{"formula": "SrZn₂P₂ (112̄0)", "sg": "P3̄m1", "case": "d_slab = 4.0 Å", "xc": "DFT (r2SCAN)", "surface energy per unit area [J/m^2]": 0.70}
{"formula": "Ag₄Al₅ (010)", "sg": "P1̄", "case": "d_slab = 8.5 Å", "xc": "DFT (PBEsol)", "mean density of states in a window of roughly ±0.2 eV centred on EF [states/eV per atom]": 0.299}
{"formula": "YZnGa2", "sg": "P4/mmm", "case": "Ca substituting for Y, 1 in 8", "xc": "SevenNet-0 (machine-learned potential)", "energy of substitution [eV]": 0.82}
{"formula": "double perovskite La₂FeCoO₆ (112̄0)", "sg": "R3̄", "case": "d_slab = 8.2 Å", "xc": "HSE12", "maximum local spin moment [μB]": 4.120}
{"formula": "InCoTiS₃", "sg": "P2₁/m", "case": "neutral In_{Co} defect, cell size N_atoms = 36", "xc": "DFT (r2SCAN)", "total magnetization of the cell [μB]": 7.99, "maximum local spin moment [μB]": 1.799}
{"formula": "4H-GeC", "case": "neutral V_{Ge} defect (site 1 of 2), 32-atom supercell, C-rich conditions", "xc": "SevenNet-l3i5 (machine-learned potential)", "ΔEf [eV]": 6.23}
{"formula": "FrAuI₂Cl (100)", "sg": "I4/mmm", "case": "d_slab = 4.1 Å", "xc": "hybrid DFT (HSE06)", "VBM depth below vacuum [eV]": 6.30}
{"formula": "Ta₃Nb₂C₂N₃", "sg": "P3m1", "case": "Hf_{Ta} defect (site 1 of 3), site fraction 1/12", "xc": "DFT (LDA)", "mean density of states in a window of roughly ±0.4 eV centred on EF [states/eV per atom]": 0.465}
{"formula": "Ti5Au2Al", "sg": "I4/mmm", "case": "(100) surface, 4.0 Å film", "xc": "DFT (PBEsol)", "WF [eV]": 3.93}
{"formula": "RuCuAl4", "sg": "I4/mmm", "xc": "OFR2", "mean density of states in a window of roughly ±0.4 eV centred on EF [states/eV per atom]": 0.467}
{"formula": "TaPd₁₂Sn₃", "sg": "P4/mmm", "case": "Sb_{Sn} defect (site 2 of 2), site fraction 1/6", "xc": "r²SCAN+SOC", "mean density of states in a window of roughly ±0.4 eV centred on EF [states/eV per atom]": 0.333}
{"formula": "Mn2SnF6", "sg": "P-31m", "xc": "HISS", "net magnetic moment μ [μ_B/atom]": 1.11}
{"formula": "HfZrCTe (112̄0)", "sg": "P3̄m1", "case": "d_slab = 8.7 Å", "xc": "r²SCAN+SOC", "WF [eV]": 3.98}
{"formula": "Ir₂AuTe₄", "sg": "Fd3̄m", "case": "neutral V_{Te} defect, cell size N_atoms = 56", "xc": "GAM", "mean density of states in a window of roughly ±0.4 eV centred on EF [states/eV per atom]": 0.401}
{"formula": "ScTeSe", "sg": "Cmcm", "case": "P_{Te} defect, doped with 25% phosphorus", "xc": "DFT (PBEsol)", "mean density of states in a window of roughly ±0.4 eV centred on EF [states/eV per atom]": 0.274}
{"formula": "In₂FeCo₉N₃", "sg": "P3̄m1", "xc": "N12", "net magnetic moment μ [μ_B/atom]": 0.82}
{"formula": "WMo₉Ge₆", "sg": "C2", "case": "vanadium substitutional on molybdenum (6-fold site), site fraction 1/18", "xc": "HSEsol", "mean density of states in a window of roughly ±0.4 eV centred on EF [states/eV per atom]": 0.447}
{"formula": "MgSc₂N (101̄0)", "sg": "P6₃/mmc", "case": "d_slab = 13.9 Å", "xc": "hybrid DFT (HSE06)", "theoretical bandgap energy [eV]": 0.00}
{"formula": "TlCoCl₃ (101̄0)", "sg": "P6₃/mmc", "case": "d_slab = 17.6 Å", "xc": "DFT (r2SCAN)", "maximum local spin moment [μB]": 2.620}
{"formula": "HfTiV₈Si₆", "sg": "C2", "case": "neutral Hf_{V} defect, relative to the pure elements, supercell of 32 atoms", "xc": "DFT (PBEsol)", "ΔEf [eV]": 0.25}
{"formula": "Sr₂Pb", "sg": "Pnma", "xc": "SevenNet-0 (machine-learned potential)", "remark": "doubtful: it relaxed to a cell whose proportions differ from the given one's by over 8%", "volume per atom [Å^3/atom]": 40.6, "experiment": "volume 38.47 Å³/atom (diffraction)"}
{"formula": "Tl₂ReBr₆", "sg": "C2/m", "case": "2D form, 2-layer slab", "xc": "r²SCAN+rVV10", "remark": "not the ground state", "net magnetic moment μ [μ_B/atom]": 0.33}
{"formula": "TiNi₃Al₄ (100)", "sg": "I4/mmm", "case": "d_slab = 7.7 Å", "xc": "DFT (PBEsol)", "net magnetic moment μ [μ_B/atom]": 0.02}
{"formula": "Pt₁₀CuAg", "sg": "Cm", "xc": "DFT (PBEsol)", "ΔEf [eV atom⁻¹]": 0.04}
{"formula": "TaIr₃", "sg": "R3̄m", "case": "Zr_{Ta} defect (site 1 of 2), site fraction 1/12", "xc": "hybrid DFT (HSE06)", "mean density of states in a window of roughly ±0.4 eV centred on EF [states/eV per atom]": 0.297}
{"formula": "InGaTe3", "sg": "P21/c", "xc": "MS2", "remark": "doubtful: it includes the strain energy of another functional's geometry", "ΔEf [eV atom⁻¹]": -0.27}
{"formula": "Sr₃Mg₂Zn₇", "sg": "C2/m", "xc": "HSEsol", "theoretical bandgap energy [eV]": 0.00}
{"formula": "MgCu₄Bi", "sg": "F4̄3m", "case": "Sn_{Bi} defect, site fraction 1/4", "xc": "DFT (PBEsol)", "remark": "doubtful", "energy of substitution [eV]": -0.71}
{"formula": "Lu₂O₂Se", "sg": "P3̄m1", "xc": "PET-MAD-S 1.6 (machine-learned potential)", "volume per atom [Å^3/atom]": 16.2}
{"formula": "CaTlTeI", "sg": "R3m", "case": "neutral Iᵢ defect, cell size N_atoms = 28", "xc": "hybrid DFT (HSE06)", "theoretical largest spacing between adjacent energy levels near the Fermi level [eV]": 2.436, "theoretical electronic gap between occupied and empty levels [eV]": 0.000}
{"formula": "Pt₆Ag₅ (100)", "sg": "C2/m", "case": "d_slab = 22.1 Å", "xc": "r²SCAN+SOC", "mean density of states in a window of roughly ±0.2 eV centred on EF [states/eV per atom]": 0.679}
{"formula": "Sn3Si3N8", "sg": "C2", "case": "neutral N vacancy (site 1 of 4), 28-atom cell, from the pure elements", "xc": "SevenNet-l3i5+D3(BJ) (machine-learned potential)", "ΔEf [eV]": 1.42}